At the DFT-PBE level, MgSn5O6 [Cm] (under an applied pressure of 6 GPa) (remark: doubtful: the gap is so narrow that the bands may be crossed or inverted) shows a theoretical lowest direct bandgap of 0.669 eV.
In experiments on unstrained LaLuO3 (perovskite, Pnma), the optical gap is 5.6 eV. At the HSE06@PBE level, LaLuO3 [P3m1] (-0.8% biaxial strain in the (0001) plane) shows a theoretical lowest direct bandgap of 6.132 eV.
Measurements on CdSe (F-43m) find a band gap of 1.7 eV (zincblende, 300 K). At the GW (G₀W₀@PBE) level, zinc-blende CdSe [F-43m] shows a theoretical lowest direct bandgap of 1.109 eV.
According to PBE0@PBE, Mg3SSe2 [I-4m2] has a theoretical lowest direct bandgap of 4.433 eV.
Measurements on BaS (Fm-3m) find a smallest direct gap of 3.94 eV (NaCl type, single crystal, 2 K, direct gap at X point). At the GW (G₀W₀@LDA) level, rocksalt BaS [Fm-3m] shows a theoretical lowest direct bandgap of 3.702 eV.
At the DFT-r2SCAN level, LaYAl2O6 [R32] (-2.4% equibiaxial strain in (0001)) shows a theoretical lowest direct bandgap of 5.058 eV.
In the lab, MgO (Fm-3m) shows a band gap of 7.8 eV (direct). At the GW (G₀W₀@PBE) level, MgO [F-43m] shows a theoretical lowest direct bandgap of 5.775 eV.
At the HSE06@PBE level, a 2D form of InS (+0.75% in-plane uniaxial strain perpendicular to the shortest lattice vector) shows a theoretical lowest direct bandgap of 2.852 eV.
Experimentally, PbSnO3 (Fd-3m) has a band gap of 2.8 eV (powder, UV-vis diffuse reflectance). According to DFT-PBE, cubic perovskite PbSnO3 [Pm-3m] has a theoretical lowest direct bandgap of 2.051 eV.
According to DFT-r2SCAN, ScCu2GaO4 [P-3m1] (-3% biaxial strain in the (0001) plane) has a theoretical lowest direct bandgap of 2.268 eV.
According to DFT-PBE, HfZrO4 [Pc] (on the lattice of HfTiO4) has a theoretical lowest direct bandgap of 4.019 eV.
According to mBJ, Ga5AlAs6 [Cm] (-0.5% equibiaxial strain in (001)) has a theoretical lowest direct bandgap of 1.552 eV.
Measurements on Ta2O5 (Amm2) find a band gap of 4.0 eV (powder, diffuse reflectance). At the RPBE level, Ta2O5 [Cmmm] shows a theoretical lowest direct bandgap of 2.753 eV.
According to DFT-r2SCAN, GaAlSb2 [Cm] (+2.4% equibiaxial strain in (001)) has a theoretical lowest direct bandgap of 0.446 eV.
According to GLLB-SC, Mg4GeSiO8 [P3m1] (-1.6% uniaxial strain parallel to [0001]) has a theoretical lowest direct bandgap of 7.398 eV.
At the DFT-PBE level, Li2TaNbO6 [Amm2] (+0.75% equibiaxial strain in (100)) shows a theoretical lowest direct bandgap of 3.503 eV.
According to HSE06@PBE, In2Al2S3Se [Pm] (-1.5% equibiaxial strain in (010)) has a theoretical lowest direct bandgap of 2.401 eV.
According to GFN1-xTB (tight binding), WMo3S7Se [P3m1] (-4.5% uniaxial strain along [1-100]) (remark: doubtful: it relaxed to a cell whose proportions differ from the given one's by over 8%) has a theoretical lowest direct bandgap of 0.767 eV.
According to DFT-PBEsol, H2CdSiO4 [Pm] has a theoretical lowest direct bandgap of 2.573 eV.
Experimentally, unstrained Cs2SnBr3I3 (cubic, Fm-3m) has a band gap of 1.43 eV. According to DFT-HSE06, Cs2SnBr3I3 [Fmm2] (+0.75% biaxial strain in the (001) plane) has a theoretical lowest direct bandgap of 1.421 eV.
At the HSE06@PBE level, diopside (CaMgSi2O6) (-1% equibiaxial strain in (001)) shows a theoretical lowest direct bandgap of 7.355 eV.
In experiments on unstrained LiNbO3 (R3c), the smallest direct gap is 4.3 eV (single crystal, 298 K, direct transition). According to WC, paraelectric LiNbO3 (-1.5% equibiaxial strain in (11-20)) has a theoretical lowest direct bandgap of 2.655 eV.
According to PBE0@PBE, a 2D form of ZrS2 (uniaxial Δa/a0 = +1.5% at fixed transverse dimensions, with a the shortest lattice vector) has a theoretical lowest direct bandgap of 3.462 eV.
At the HSE06@PBE level, HfGe [F-43m] shows a theoretical lowest direct bandgap of 0.625 eV.
According to PBE0@PBE, In2Ga3AlAs6 [P1] (+2.4% equibiaxial strain in (001)) has a theoretical lowest direct bandgap of 1.288 eV.
At the LDA+U level, SnSi2O6 [C2] shows a theoretical lowest direct bandgap of 3.238 eV.
According to PBE0, In7P4As2Sb [Cm] has a theoretical lowest direct bandgap of 1.282 eV.
At the DFT-PBEsol level, thortveitite (Sc2Si2O7) shows a theoretical lowest direct bandgap of 4.386 eV.
At the GW (G₀W₀@PBE) level, Hf3ZrO8 [Amm2] (+3% uniaxial strain parallel to [001]) shows a theoretical lowest direct bandgap of 6.156 eV.
According to DFT-PBE, RbGa3 [I-4m2] (-1.2% equibiaxial strain in (100)) (remark: doubtful: the k-points may have missed a band edge, or a crossing of bands) has a theoretical lowest direct bandgap of 0.399 eV.
According to DFT-r2SCAN, HfTiI8 [C2] has a theoretical lowest direct bandgap of 1.313 eV.
At the HSE06@PBE level, gamma-Ca2SiO4 [Pnma] shows a theoretical lowest direct bandgap of 6.096 eV.